Calculated properties

trigonal MgAu2ZnAl (P3m1) | r²SCAN (remark: without LO-TO splitting) | maximum zone-center phonon frequency (no LO-TO splitting): 306 cm-1
Ga2Si4O11 (P-1) | HSE06+D3(BJ) | volume: 13.4 A^3/atom
hexagonal SrAl2Bi2 (P63/mmc) | PET-OMAD-S (machine-learned potential) (remark: without LO-TO splitting) | maximum zone-center phonon frequency (no LO-TO splitting): 369 cm-1
SrCO3 (C2/m), on the lattice of BaCO3 | HSE06 | calculated band gap E_g: 5.41 eV
tetragonal PbSi3 (P-4m2) | PBEsol | volume: 24.1 A^3/atom
tetragonal Sr2Sc2O5 (P4/mmm) | rigid-ion Morse (force field) | compression modulus: 119 GPa
tetragonal Zr3HfCN3 (P4mm) | PBEsol (remark: without LO-TO splitting) | maximum zone-center phonon frequency (no LO-TO splitting): 570 cm-1
rhombohedral SrLaNO (R3m) | r²SCAN | direction-averaged optical dielectric constant: 5.402 | long-wavelength index of refraction (isotropic average): 2.324
orthorhombic Zr3PdPt2Zn3In3 (Imm2) | PET-OMAD-S (machine-learned potential) | ΔE_f: -0.55 eV per atom
tetragonal InGa2AlSb4 (I-4) | PET-OMat-S+D3(BJ) (machine-learned potential) | min. optical phonon freq. at Γ (imag. as negative): 43.45 cm-1
bcc Cr | HSE06 | calculated band gap E_g: 0.00 eV [measured: band gap 0 eV (a metal, no gap)]
rhombohedral GeAs2Te4 (R-3m) | LDA | volume: 26.6 A^3/atom